First-principles data

Mg6AgIn2 (No. 189)
functional: r2SCAN
unscreened Drude ħω_p: 5.43 eV
minimum unscreened plasma energy over polarizations: 4.84 eV
position of the lowest plasmon resonance: 10.82 eV
quasi-static Q_LSPR (−ε1/ε2) at 633 nm: 1.1
solar energy absorption of an opaque layer: 21 %
T_lum (film thickness 10 nm): 16 %

LiGaSiO4 (No. 33)
functional: r2SCAN
computed band-gap energy: 5.01 eV

Mg3InGa2 (No. 123)
functional: r2SCAN
Drude plasma energy ħΩ_p: 9.33 eV
RMS Fermi velocity: 13.8 ×10⁵ m/s
resistivity–mean free path product (ρλ): 8.16 ×10⁻¹⁶ Ω m²
lowest Drude plasma frequency: 8.78 eV
largest intraband plasma frequency: 9.59 eV
ρ × λ (best axis): 7.87 ×10⁻¹⁶ Ω m²

C11H15ClN4 (No. 4)
functional: r2SCAN+rVV10
electron effective mass along a: 1.6 m_e

BaYAgO3 (No. 11)
functional: r2SCAN
volume: 18.5 Å³ per atom

BaPd2InGe (No. 129)
functional: r2SCAN
Drude plasma energy ħΩ_p: 4.41 eV
RMS Fermi velocity: 5.24 ×10⁵ m/s
resistivity–mean free path product (ρλ): 14.2 ×10⁻¹⁶ Ω m²
lowest Drude plasma frequency: 3.50 eV
largest intraband plasma frequency: 4.80 eV
ρ × λ (best axis): 11.6 ×10⁻¹⁶ Ω m²

PbRe2O8 (lead(II) perrhenate) (No. 157)
functional: r2SCAN
volume: 15.8 Å³ per atom
measured: volume 15.33 Å³/atom (diffraction)

In6ReO12 (No. 148)
functional: r2SCAN shifted to the HSE06 gap
RI at 589 nm (polarization ⊥ c): 2.22
refractive index n in the crystallographic c direction at λ = 589 nm: 2.02

Mg2B24C (No. 118)
functional: r2SCAN
rigidity modulus: 208 GPa
Young modulus: 472 GPa
Poisson ratio (ν): 0.13
density: 2.62 g/cc
hydrostatic bulk modulus: 215 GPa
A^U: 0.03

BaLaAu10 (No. 47)
functional: r2SCAN
real part of the dielectric function at 633 nm: -6.8
imaginary part of the dielectric function at 633 nm: 10

Sn2SiS4 (No. 8)
functional: r2SCAN+rVV10
Sn-site Vzz: 6.44 ×10²¹ V/m²
electric field gradient asymmetry η at the tin nucleus: 0.74
Si-site Vzz: 1.83 ×10²¹ V/m²
electric field gradient asymmetry η at the silicon nucleus: 0.87

YCd3P3 (No. 194)
functional: r2SCAN shifted to the HSE06 gap
long-wavelength refractive index: 3.27
optical dielectric constant: 10.7
n(589 nm): 4.10
long-wavelength birefringence: 0.065
Δn at 589 nm: 0.051
E_onset (direct absorption, α = 1/μm): 1.80 eV